DFT results

Crystal, Symmetry, Method, Remark, Result, observed
1T-TiTe₂, P-3m1, RPBE, it relaxed far from the starting structure, lattice parameter a 3.811 Å; c 9.180 Å, a = 3.76 Å (hexagonal)
B1 CaSe, -, vdW-DF3-opt2, -, νTO(Γ) 184 cm⁻¹, zone-centre TO phonon = 168 cm⁻¹
FeSO4, Pnma, BLYP, -, lattice parameter a 8.860 Å; b lattice parameter 7.026 Å; c 4.939 Å, "a = 8.704, b = 6.801, c = 4.787 Å (293 K, diffraction, on the paper's own axes)"
GaSb (gallium antimonide), -, r²SCAN0, -, νTO(Γ) 233 cm⁻¹, zone-centre TO phonon = 230 cm⁻¹ (zincblende)
chalcopyrite ZnSiP₂, -, revPBE, -, C33 128 GPa; C44 68.0 GPa; C66 65.5 GPa, -
orthorhombic LiClO₄, Pnma, optB86b-vdW, -, lattice parameter a 8.695 Å; b lattice parameter 6.767 Å; c 4.827 Å, "a = 8.657, b = 6.913, c = 4.832 Å (diffraction, on the paper's own axes)"
cubic Al₂Mg₃Si₃O₁₂, Ia-3d, r2SCAN, -, lattice parameter a 11.449 Å, a = 11.459 Å (pyrope)
paramelaconite (Cu₄O₃), -, optB88-vdW, -, lattice parameter a 5.886 Å; c 9.898 Å, "a = 5.84, c = 9.93 Å (paramelaconite, tetragonal)"
rocksalt ScN, -, HSE06+D3, -, calculated minimum vertical gap between the valence and conduction bands 1.92 eV, smallest direct gap = 2.1 eV (rock-salt)
α-NiS, P63/mmc, r²SCAN+D4, -, C33 192 GPa; C44 45.2 GPa; C66 58.0 GPa, -
LiF (lithium fluoride), -, PBE+D3, -, lattice parameter a 4.000 Å, a = 4.01 Å
hexagonal ZrCl₃ (zirconium chloride), P6₃/mcm, rVV10, -, lattice parameter a 6.313 Å; c 6.096 Å, "a = 6.36 Å (β-TiCl3 type, X-ray diffraction)"
A15 GaV₃, Pm-3n, LDA, -, volume 13 Å³ per atom, -
corundum-type V₂O₃, R-3c, LAK, -, C33 339 GPa; C44 109 GPa; C66 99.4 GPa, "C33 = 316 GPa (high-temperature metallic phase, 298 K), C44 = 80 GPa (trigonal, single crystal, 293 K, ultrasonic)"
thiospinel Rh₂CuS₄, -, r2SCAN, -, longitudinal sound speed 5.49 km/s; transverse speed of sound 2.55 km/s; T_Debye 332 K, -
cubic Li, Im-3m, vdW-DF3-opt2, -, lattice parameter a 3.417 Å, "a = 3.509 Å (bcc, 293 K)"